| crystal | symmetry | system | experiment | theory | remark | calculated band gap [eV] |
|---|---|---|---|---|---|---|
| PbF₂ | Fm3̄m | - | band gap 5.84 eV (298 K, reflectance) | r2SCANh | - | 5.7 |
| CsCl-type CsI | Pm3̄m | r2SCAN+rVV10 optimized structure | band gap 6.4 eV (host lattice of activated phosphor) | HSE06, changed by as much as spin-orbit coupling changes the semilocal one | - | 4.7 |
| K₂PdSe₁₀ | Pbam | r2SCAN+rVV10 optimized structure | - | PBEsol-1/2 | - | 0.9 |
| Sr₂Bi₂O₅ | Pnma | single point on the r2SCAN geometry | - | evGW0 | - | 4.2 |
| RbPb₂Br₅ | I4/mcm | r2SCAN+rVV10 optimized structure | optical gap 3.51 eV (tetragonal layered, powder, optical absorption spectroscopy) | HISS | - | 4.1 |
| Ag₂WO₄ | Pnn2 | single point on the r2SCAN geometry | optical gap 3.22 eV (at an unstated temperature, on a commercial sample) | DFT-HSE06 | - | 2.9 |
| barite-type KClO₄ | - | - | band gap 6.0 eV (approximate value) | r2SCAN0 | - | 9.5 |
| PbVO₂(SeO₃)F | Pbca | single point on the r2SCAN geometry | PbVO2(SeO3)F (orthorhombic): band gap 2.69 eV | PBE0 | - | 4.8 |
| In(OH)₃ | R3̄ | single point on the r2SCAN geometry | In(OH)3 (Im-3): band gap 5.17 eV | DFT-HSE06 | - | 4.6 |
| Nb3Se5Cl7 | P21/m | on the r2SCAN+rVV10 structure | band gap 1.49 eV (monoclinic, 300 K) | r2SCANh | - | 1.9 |
| chalcopyrite CdGeP₂ | I4̄2d | single point on the r2SCAN geometry | band gap 1.8 eV | PBE0 | - | 2.3 |
| chrysoberyl (BeAl₂O₄) | - | single point on the r2SCAN geometry | band gap 9.0 eV (approximate value) | LC-ωPBE | - | 14.1 |
| KAg₂SbS₄ | I4̄2m | - | - | DFT-r2SCAN | - | 0.7 |
| marcasite-type RuAs₂ | - | single point on the r2SCAN geometry | band gap 0.69 eV (powder, temperature-dependent resistivity) | r2SCAN0 | - | 1.7 |
| Ba₄Ru₃O₁₀ | Cmce | - | - | HSE06+D3 | - | 1.7 |
| orthorhombic CuGeO3 | Pmma | - | band gap 3.5 eV (orthorhombic chain germanate, optical absorption) | r2SCAN0 | - | 5.3 |
| anglesite (PbSO4) | Pnma | - | - | DFT-HSE06 | - | 5.6 |
| 1T-ZrS₂ | - | - | band gap 1.7 eV | r2SCANh | - | 1.9 |
| Bi₂CdS₄ | C2/m | r2SCAN+rVV10 optimized structure | - | G₀W₀@PBE | - | 1.9 |
| K₃B₆O₁₀Br | R3m | single point on the r2SCAN geometry | - | an optimally tuned hybrid with spin-orbit coupling | - | 8.9 |
| TiS₃ | P2₁/m | r2SCAN+rVV10 optimized structure | band gap 1.3 eV | HLE17 | - | 0.7 |
| rhombohedral CsGeCl₃ | R3m | r2SCAN+rVV10 optimized structure | - | G₀W₀@PBE | - | 3.2 |
| Sm₂Ti₂O₅S₂ | I4/mmm | - | band gap 2.13 eV | HSEsol | 4f levels left out | 1.9 |
| zircon (ZrSiO₄) | - | - | band gap 6.5 eV (body-centred tetragonal, approximate) | PBE+D3 | - | 4.7 |
| tolbachite (CuCl₂) | - | - | - | HSEsol | - | 2.9 |
| CsSbS₂ | P2₁/c | - | - | B3LYP | it relaxed far from the starting structure | 3.1 |
| Li₂PbGeS₄ | I4̄2m | single point on the r2SCAN geometry | band gap 2.41 eV | an optimally tuned hybrid with spin-orbit coupling | - | 2.4 |
| SrB₄O₇ | Pmn2₁ | - | optical gap 10.33 eV (orthorhombic Pmn21, optical absorption edge) | r2SCAN0 | - | 10.5 |
| CdI2-type FeI₂ | - | - | - | BEEF-vdW | - | 0.4 |
| Ba₃GeS₅ | Pnma | - | band gap 3.0 eV (orthorhombic, single crystal) | r2SCANh | - | 3.2 |
| InVO₄-III | - | single point on the r2SCAN geometry | - | HISS | - | 5.5 |
| tetragonal TlInSe₂ | - | - | band gap 1.12 eV (thermal gap from electrical transport) | DFT-r2SCAN | - | 1.0 |